Crystal; Symmetry; Case; experimental value; Method; Remark; Result
VNa3O4; I-42m, no. 121; Zr(V) defect, 1 out of 4; -; GGA-PBE; -; "net spin moment of the cell 1 μB; largest spin moment on one atom 0.170 μB"
GaLiTe2 (11-20); R3m, no. 160; 19.8 Å thick film; bulk GaLiTe2 (chalcopyrite, I-42d): band gap = 2.31 eV; PBEsol0; -; calculated smallest direct gap 1.552 eV
NiCoGeSi (100); P21, no. 4; 9.1 Å thick film; -; WC; -; density of states within about 0.2 eV of the Fermi level 0.540 states/eV per atom
ZrHfGeSiO8; Pm, no. 6; -; -; SevenNet-l3i5+D3(BJ) (machine-learned potential); -; elastic Debye temperature 617.2 K
Hf2ZrS6; P-31m; sheet, 4 layers; -; HSE06@PBE; -; calculated band gap 1.9 eV
Al2InAsSb2 (11-20); P3m1, no. 156; 6.6 Å thick film; -; GGA-PBE; -; calculated band gap 0.3 eV
face-centered cubic Ag; -; -; a = 4.086 Å (fcc), density = 10.5 g/cm³ (cubic close-packed); GGA-PBE; -; "lattice constant a 4.145 Å; density 10.06 g/cm³; mean distance to the nearest neighbour 2.931 Å; mean distance from Ag to its 12 nearest neighbours 2.931 Å"
W2Ta2GeSi7; Cm, no. 8; Va(Si)^× defect (site 3 of 7), vs. pure elements, 36 atoms/cell; -; GGA-PBE; doubtful: it includes the strain energy of another functional's geometry; defect formation energy 2.6 eV
YLaO3; P3m1, no. 156; Li(i)^× defect, vs. pure elements, 30 atoms/cell; -; GGA-PBEsol; -; defect formation energy 1.6 eV
CuCo; P-6m2, no. 187; -; -; vdW-DF-cx; -; "density of states within about 0.2 eV of the Fermi level 1.098 states/eV per atom; mean Fermi velocity 2.973 10⁵ m/s; spin polarisation near the Fermi level -68.32 %; largest spin moment on one atom 1.616 μB"
Al3Ga5Te4Se2S2; -; sheet; -; GGA-PBEsol; -; energy of mixing from Ga4Te2SeS and Al4Te2SeS as such sheets -6.217 meV/atom
TiVO4; Cmmm; (010) surface, 13.2 Å film; -; PW91; -; work function 5.5 eV